Computed values

When GdPd2P2 (No. 139) is calculated with PBE, the net spin moment is 1.39 μB/atom.
When a neutral vacant W site (VW) (site 1 of 2) in TaW2Mo2N5 (No. 156) (40-atom cell) is calculated with LDA, the near-Fermi-level density of states (DOS, window half-width ≈ 0.4 eV) is 0.400 states/eV per atom.
When the Hg3S2Se (0 1 0) surface (No. 8) (6.3 Å film) is calculated with HSE06, the theoretical band-gap energy is 1.63 eV.
When Ga substituting for Zn in MgZnO2 (R-3m) (1 in 7) is calculated with PBEsol, the a-axis lattice constant is 3.026 Å, the cell length c is 14.70 Å, the mean distance between the dopant and its 6 nearest neighbours is 2.082 Å and the volume change per atom is 1.884 %.
We ran PBE+D3 on the (110) surface of chalcopyrite CuInS2 (I-42d) (3.9 Å film) (remark: doubtful: it includes the strain energy of another functional's geometry) and found that its surface energy per unit area is 0.57 J/m^2.
When the TaW3Si8 (0 1 0) surface (No. 65) (11.8 Å film) is calculated with PBEsol, the near-Fermi-level density of states (DOS, window half-width ≈ 0.2 eV) is 0.436 states/eV per atom.
We ran PBE on wurtzite CuI (P63mc) and found that its volume is 28.5 Å3/atom. When it is measured, the volume is 28.51 Å³/atom (diffraction).
We ran HSE06@PBE on the alpha-Ga2O3 (0001) surface (9.0 Å film) and found that its ionization energy is 8.23 eV.